Simulation summary

Formula, Symmetry, System, measured, Functional, Result
LaIr₃Si₂, No. 191, -2% biaxial strain parallel to (0001), -, PBE, volume 16.6 A^3/atom
MgHgS₂, No. 160, -, -, vdW-DF-cx, K0 57 GPa
PbCdSe₂, No. 156, -, -, PET-OMat-S (machine-learned potential), min. optical phonon freq. at Γ (imag. as negative) 20.87 cm⁻¹
CoPt₂Ni, No. 65, +1% biaxial strain parallel to (010), -, PET-OMat-S (machine-learned potential), energy difference ΔE with respect to the unstrained lattice 2.268 meV atom⁻¹; ⟨σ∥⟩ (tension positive) 2.661 GPa
ilmenite CdTiO₃, No. 148, -, volume = 11.85 Å³/atom (diffraction), LDA, volume 11.3 A^3/atom
CaMg₂Sb₂, No. 164, +2.4% biaxial strain parallel to (101̄0), -, PBEsol, min. optical phonon freq. at Γ (imag. as negative) 74.44 cm⁻¹; ⟨ε∞⟩ 10.69; static refractive index n(0) averaged over directions 3.270
Mo₂S₃Te, No. 31, -, -, optB86b-vdW, reciprocal of the direction-averaged inverse hole effective mass 0.944 m0
NiSnO2Cl2, -, "sheet, +0.75% uniaxial strain along a shortest lattice vector", -, PBE, theoretical electronic band gap 0.00 eV